Computed values

monoclinic AuSb3O6 (No. 10) | LDA (remark: doubtful: it includes the strain energy of another functional's geometry) | heat of formation: -1.12 eV/atom
MAX-phase Zr2InN, uniaxial strain ∥ [0001]: +1% | HSE06 | calculated bandgap: 0.00 eV
FeSi2 (Cmce), at 2 GPa | HSE06 | calculated bandgap: 1.69 eV; vs lab value: FeSi2 (β, Cmce) at ambient pressure: band gap 0.89 eV (direct, optical absorption)
tetragonal ZnAu5P (No. 123) | OFR2 | heat of formation: 0.05 eV/atom
tetragonal K3MnCl5 (No. 140) | HISS | volume per atom: 29.0 Å3/atom
MnPt7 (Cmmm), +1.5% biaxial strain in the (001) plane | r²SCAN | electronic density of states near the Fermi level (within about 0.2 eV): 1.000 states/eV per atom | spin polarization P close to the Fermi level: 12.73 % | maximum site-projected spin moment: 3.939 μB
Mg3Hg4Se2Te5 (R3m), on the lattice of Cd3Hg4Se2Te5 | HSE06 | calculated bandgap: 0.48 eV
monoclinic Ga5N2Sb3 (No. 8) | PBEsol | calculated bandgap: 0.00 eV
orthorhombic AgS2TaO7 (No. 63) | rev-vdW-DF2 | energy at which optical absorption first reaches 10 per micrometre: 3.791 eV | 589 nm reflectivity: 14.72 % | RI at 589 nm: 2.245 | k at 589 nm: 0.001 | RI at 193 nm: 1.700 | k at 193 nm: 1.179
rhombohedral SrZnGe2O6 (No. 148) | SOGGA | hole conductivity effective mass (directional harmonic mean): 2.138 m0
tetragonal CoAu5 (No. 123) | PBEsol | unit cell dimension a: 2.839 Å | lattice constant c: 11.89 Å | density ρ: 18.10 g/cm³ | average nearest-neighbor distance: 2.745 Å
monoclinic HfVSnS6 (No. 8) | LDA | magnetic moment per atom: 0.09 μB/atom
orthorhombic Cs2MgIBr3 (No. 71), pressure: 1.5 GPa | r²SCAN | energy at which optical absorption first reaches 10 per micrometre: 5.600 eV | 589 nm reflectivity: 8.794 % | RI at 589 nm: 1.843 | k at 589 nm: 0.000 | RI at 193 nm: 2.457 | k at 193 nm: 0.549
In4N3P (Cc) | GFN1-xTB (tight binding) | volume per atom: 19.6 Å3/atom
orthorhombic WSi2 (tungsten silicide) (No. 62), biaxially strained by +0.8% in the (001) plane | PBEsol | volume per atom: 14.2 Å3/atom; vs lab value: unstrained WSi2 (I4/mmm): volume 13.48 Å³/atom (diffraction)
orthorhombic H5PCl2 (No. 44) | r2SCAN+D3(BJ) | heat of formation: -0.36 eV/atom
GaPdMn2N (P4/mmm) | PET-OMat-S (machine-learned potential) (remark: not the ground state) | G_H: 36.42 GPa | VRH Young's modulus: 95.91 GPa | second-order elastic constant C11: 144.6 GPa | second-order elastic constant C12: 38.60 GPa | second-order elastic constant C13: 70.13 GPa | second-order elastic constant C33: 142.2 GPa
hexagonal MnGa2Al6 (No. 189), uniaxial strain ∥ [0001]: +2% | HSE06 | calculated bandgap: 0.00 eV
rhombohedral In6C3N2 (No. 166) | MACE-MPA-0 (machine-learned potential) | bulk modulus: 91 GPa
tetragonal Co5Al4Ge (No. 123), collinear AFM, moments changing sign from one (100) plane to the next | r²SCAN | magnetic moment per atom: 0.00 μB/atom
C2Cl2FNS (P212121), +2.4% biaxial strain in the (001) plane | r2SCAN+rVV10 | electron effective mass: 2.61 m0
monoclinic AlGaIn6N6As2 (No. 8) | r²SCAN | electronic density of states near the Fermi level (within about 0.4 eV): 0.076 states/eV per atom
orthorhombic ZnGaF5 (No. 71), uniaxial strain ∥ [100]: -3% | GLLB-SC | calculated lowest direct band-gap energy E_dir: 7.653 eV
monoclinic Na2CdSnSSe3 (No. 8) | PBEsol (remark: doubtful) | hole conductivity effective mass (directional harmonic mean): 1.143 m0
tetragonal VCoGe (No. 129) | PBEsol | bulk modulus: 169 GPa
SnO2 (I-42d) | HSE06 | calculated lowest direct band-gap energy E_dir: 3.922 eV; vs lab value: SnO2 (rutile, P42/mnm): band gap 3.7 eV (0 K)
orthorhombic Ti2MoGe2Si4 (No. 21), biaxially strained by +0.75% in the (100) plane | PBEsol | volume per atom: 14.3 Å3/atom
rhombohedral Pb4SnSe5 (No. 166) | r²SCAN | volume per atom: 29.1 Å3/atom
orthorhombic Ti4ReCo (No. 65) | r²SCAN | bulk modulus: 165 GPa
tetragonal Ta3MoO8 (No. 139) | HSE06 | heat of formation: -2.31 eV/atom
hexagonal titanium diboride, +3.6% uniaxial deformation along [11-20], cell otherwise fixed | HSE06 | calculated bandgap: 0.00 eV; vs lab value: unstrained TiB2 (P6/mmm): band gap 0 eV (a metal, no gap)
gamma′-Ni3Al (Pm-3m), -1% biaxial strain in the (001) plane | PBEsol | volume per atom: 10.8 Å3/atom